Computed values

r²SCAN run on TlFe2Cl6 (space group C2/c, no. 15), (010) slab finished: γ_surf = 0.08 J/m^2
r²SCAN run on LiGe2N3 (space group Cmc21, no. 36), (110) slab finished: VBM depth below vacuum = 5.88 eV
r²SCAN run on CsErCdTe3 (space group Cmcm, no. 63) (remark: 4f moments left out) finished: net magnetic moment μ = 0.00 μB per atom
r²SCAN run on Sr3V2O8 (space group R-3m, no. 166) finished: enthalpy of formation = -3.12 eV/atom
r²SCAN run on La2GaAs (space group Cmcm, no. 63) finished: ρλ product = 37.6 10⁻¹⁶ Ω m², ρλ along the best axis = 24.9 10⁻¹⁶ Ω m², ρλ figure of merit along the least favorable axis = 399.1 10⁻¹⁶ Ω m², current spin polarisation (positive for majority spin) = 0.00 %
Boltzmann equation in r2SCAN, with Si's mass set to 72.6 run on monticellite (CaMgSiO4) (space group Pnma, no. 62), temperature: 300, mass of: Si, mass: 72.6 finished: off-diagonal share of the phonon thermal conductivity at 300 K from r2SCAN Boltzmann transport with one atomic species assigned a different mass = 6.08 %, four-phonon scattering fraction for heat-carrying modes at 300 K from the Boltzmann transport equation with r2SCAN and an altered atomic mass for one element = 3.8 %, phonon MFP at 50% κL accumulation at 300 K from the r2SCAN BTE with the atomic mass of one element modified = 35.5 nm, lattice thermal conductivity along the a axis at 300 K from the Boltzmann transport equation in r2SCAN with the atomic mass of one element changed = 4.82 W/(m·K), b-direction κph at 300 K from the Peierls–Boltzmann equation at the r²SCAN level, with one element assigned a different atomic mass = 6.92 W/(m·K), r²SCAN Boltzmann transport lattice thermal conductivity κ_lat along c at 300 K with an artificial mass for one element = 7.05 W/(m·K)
r²SCAN run on Sr2ZnMoO6 (space group I4/m, no. 87) finished: cell volume per atom = 12.4 Å^3/atom [experimental value: volume 12.46 Å³/atom (diffraction)]
r2SCAN with the gap of HSE06, with independent particles run on cubic Mg2Si finished: extinction coefficient κ of the film at a wavelength of 193 nm = 2.19, Re(ñ) of the film at 193 nm = 0.50
r²SCAN run on Ti3SnC2 MAX phase finished: ωp,mid/ωp,max (principal values) = 1, solar-weighted absorptance of a planar surface = 47 %, daylight transmittance at a film thickness of 200 nm = 0.00 %, quasi-static Q_LSPR (−ε1/ε2) at 555 nm = 0.00, reflectance (555 nm) = 48 %, polarization contrast in reflectance at 555 nm = 6 points
r²SCAN run on La2BiN (space group P4/nmm) finished: cell volume per atom = 27.9 Å^3/atom
HSE06 run on LiLa2SbO6 (space group P21/c) finished: theoretical bandgap = 6.07 eV
r²SCAN run on Mn3ZnC (space group Pm-3m) (remark: the magnetic order is undecided) finished: absolute value of the spin polarization at EF = 13 %, energy by which FM order is favored over the best competing order = 2 meV per magnetic atom